crystal, symmetry, case, method, remark, mean atomic volume [Å^3/atom], expt.
Hf2NbNi4Ge4, Immm, -, DFT-PBEsol, -, 14, -
Y2CoRu2, Immm, -, DFT-r2SCAN, -, 20, -
lithium niobate-type TiFeO3, -, -, DFT-r2SCAN, -, 10, TiFeO3 (R-3): volume = 10.53 Å³/atom (diffraction)
hexagonal close-packed platinum, -, -, r2SCAN+rVV10, -, 15, Pt (Fm-3m): volume = 15.08 Å³/atom (diffraction)
Au7Li, I4/mmm, -, DFT-PBEsol, -, 16, -
rhenium hexafluoride, R-3, under 4 GPa pressure, rVV10, -, 12, -
Mg6Si2NF, Fm-3m, (111)-plane biaxial strain: +0.8%, PET-MAD-S 1.6 (machine-learned potential), -, 15, -
Au2Pb, Fd-3m, (001)-plane biaxial strain: -1%, DFT (LDA), -, 20, unstrained Au2Pb (Fd-3m): volume = 20.75 Å³/atom (diffraction)
NpBr3, P63/m, -, LDA+U, -, 28, volume = 29.73 Å³/atom (diffraction)
Ti4CoS8, C2/m, -, PET-OMat-S (machine-learned potential), -, 17, -
Ti2NbCu12, I4/m, -, PET-OMat-S (machine-learned potential), -, 13, -
PNO2F6, C2/m, under 0.5 GPa pressure, DFT (LDA), -, 10, -
ZrTa2NiSi4, Pmm2, at 3 GPa, DFT-PBEsol, -, 15, -
K2SI3Br3, Fmm2, +0.8% biaxial strain in the (001) plane, DFT-PBEsol, -, 34, -
Mo2CoB2, Immm, -, DFT-r2SCAN, -, 10, -
5H-BaCrO3, P-3m1, -, SevenNet-0 (machine-learned potential), not the ground state, 13, -
Zr2TiCu3, P4/mmm, -, DFT-HSE06, -, 17, -
Re5Ga, Cmmm, -, optB88-vdW, -, 15, -
MgHg3S2TeSe, Pm, -, DFT-PBEsol, -, 28, -
Cs2Mg2Zn6As3P3, Fmm2, ordered Fmm2 structure with 57% unlike-atom pairs, DFT-r2SCAN, -, 23, -
ZnCd3S4, P-43m, -, vdW-DF, -, 26, -
La2PbHfO6, R3, -, DFT-HSE06, -, 16, -
FeSi5, I4/mcm, -3% biaxial strain in the (001) plane, r2SCAN+rVV10, -, 12, -
LuBiO4, P21/c, uniaxial strain ∥ [001]: +1%, DFT-HSE06, -, 13, -
MgTiRh4Zn2, P4/mmm, -, PET-OMAD-S (machine-learned potential), -, 14, -
Pb5S2SeTe2, I4mm, (110)-plane biaxial strain: +1%, MACE-MPA-0 (machine-learned potential), -, 32, -
PtCo4Al5, P4/m, -, DFT-PBEsol, -, 12, -
Mn2Ga3, P4/m, "collinear AFM, moments changing sign from one (001) plane to the next", DFT-PBEsol, -, 14, -
CoAg2Sb8, P-1, -, DFT-PBEsol, -, 24, -
VCo2, Immm, -, BEEF-vdW, -, 11, -
VSiC2, P3m1, -, DFT-r2SCAN, -, 11, -
MgCdS2, Cm, -, DFT-PBEsol, -, 24, -